Calculations on zinc-blende AlAs (F-43m) with GLLB-SC yield a mean electron effective mass of 0.33 electron masses. In the lab, it shows an electron mass of 0.71 m_e (low temperature).
With PBE, we obtain for CdZnC4N4S4 (I-4) (+1.2% uniaxial strain along [001]) a computed smallest direct gap of 3.939 eV.
With PBE, we obtain for YNbO4 (No. 115) (remark: doubtful: it includes the strain energy of another functional's geometry) a formation energy of -2.9 eV per atom.
Calculations on LaYAl2O6 (No. 164) with r²SCAN yield a volume of 13 Å³ per atom.
Calculations on AlSb (No. 59) with PBEsol yield a volume of 23 Å³ per atom. When AlSb (F-43m) is measured, the volume is 28.86 Å³/atom (diffraction).
With LDA, we obtain for GeSiO4 (C2221) (+0.5% biaxial strain in the (010) plane) a volume of 13 Å³ per atom.
Calculations on hexagonal-diamond Ge (P63/mmc) (+1.2% biaxial strain in the (10-10) plane) with GFN1-xTB (tight binding) yield a computed band gap of 0.0 eV.
Calculations on Ni3Al (Fm-3m) with WC yield a mean Fermi velocity of 2.987 10⁵ m/s.